| Compound | Space group | System | Method | Remark | Computed band gap Eg [eV] | experiment |
|---|---|---|---|---|---|---|
| defect chalcopyrite mercury thiogallate | #82 | - | HSE06@PBE | - | 2.69 | band gap = 2.84 eV (defect chalcopyrite, 298 K) |
| KVF3 (potassium vanadium trifluoride) | #221 | lattice fixed to that of KMgF3 | DFT-PBEsol | - | 0.60 | - |
| CsBr (cesium bromide) | #221 | lattice fixed to that of CsCl | GW (G0W0@PBE) | - | 6.60 | unstrained CsBr (CsCl type, Pm-3m): band gap = 7.3 eV (mostly low-temperature values) |
| AlGaN2 | #123 | at 20 GPa | HSE06@PBE | - | 2.93 | - |
| GaAl2N3 | #139 | - | DFT-r2SCAN | - | 3.25 | GaAl2N3 (alloy, P63mc): band gap = 4.87 eV (film, optical transmittance and reflectance) |
| TiSiC2 | #115 | - | DFT-PBE | - | 0.40 | - |
| hexagonal zinc(II) sulfide | - | at 16 GPa | PBE+rVV10L+U | - | 3.52 | ZnS (2H, P63mc) at ambient pressure: band gap = 3.91 eV (2 K, gap at Gamma) |
| B1 lanthanum antimonide | - | -3% (001) biaxial strain | DFT-PBEsol | - | 0.00 | unstrained LaSb (NaCl type, Fm-3m): band gap = 0 eV (a metal, no gap) |
| rutile SnO2 | P42/mnm | -1.5% biaxial strain in the (001) plane | HSE03 | - | 2.65 | unstrained SnO2 (P42/mnm): band gap = 3.5 eV (approximate) |
| SiSn | R-3m | - | MS2 | - | 0.00 | - |
| SrBa | #221 | - | revPBE | - | 0.00 | - |
| MgGeN2 | R-3m | - | PBE0@PBE | - | 4.38 | MgGeN2 (Pna21): band gap = 4.28 eV (film, optical transmittance) |
| rock-salt SrTe | Fm-3m | - | LDA (VWN) | - | 1.55 | smallest direct gap = 3.6 eV (optical spectroscopy) |
| LaYO3 (lanthanum yttrium oxide) | #156 | - | PBE0 | - | 6.34 | - |
| cubic strontium fluoride | - | - | GW (G0W0@PBEsol) | - | 10.24 | - |
| GaBAs2 | #160 | +1.5% strain applied along the [0001] axis | DFT-HSE06 | - | 0.83 | - |
| δ′-niobium mononitride | - | +2% (0001) biaxial strain | DFT-PBEsol | - | 0.00 | unstrained NbN (Fm-3m): band gap = 0 eV (a metal, no gap) |
| cubic gallium(III) phosphide | - | - | LDA+SOC | - | 1.37 | band gap = 2.3 eV (zincblende, 300 K) |
| CuGaSe2 (copper gallium selenide) | #166 | - | DFT-PBEsol | doubtful: the gap is so narrow that the bands may be crossed or inverted | 0.06 | CuGaSe2 (I-42d): band gap = 1.7 eV (experimental value quoted from Samanta) |
| Cu2TaTi | #187 | - | WC | - | 0.00 | - |
| SiC (silicon carbide) | #156 | at 7.5 GPa | DFT-PBE | - | 1.73 | SiC (phase not stated) at ambient pressure: band gap = 3.3 eV |
| ScYAl2N4 | P4mm | - | WC | - | 0.15 | - |
| AlGaInN3 | #156 | under biaxial strain of -2.4% in the (0001) plane, other dimensions fixed | DFT-PBEsol | - | 0.82 | - |
| AlGa3P4 | #121 | lattice fixed to that of Ga3AlAs4 | GLLB-SC | - | 2.24 | - |
| Zn2TlY3 | #164 | - | DFT (LDA) | - | 0.00 | - |
| rock-salt titanium monocarbide | - | - | RPBE+SOC | - | 0.00 | - |
| zinc-blende ZnSe | - | at 2 GPa | HSE06@PBE | - | 2.53 | ZnSe (cubic, F-43m) at ambient pressure: band gap = 2.67 eV (300 K) |
| ZnLa | #221 | at 4 GPa | DFT-r2SCAN | - | 0.00 | ZnLa (B2, Pm-3m) at ambient pressure: band gap = 0 eV (a metal, no gap) |
| alpha-potassium hydrogen fluoride | - | at 8 GPa | DFT-PBEsol | - | 7.94 | - |
| PtAg | #123 | - | optB88-vdW | - | 0.00 | - |
| MgLi | #67 | 2/2 SL | DFT-PBEsol | - | 0.00 | - |
| WVC2 | P-6m2 | - | DFT-PBEsol | - | 0.00 | - |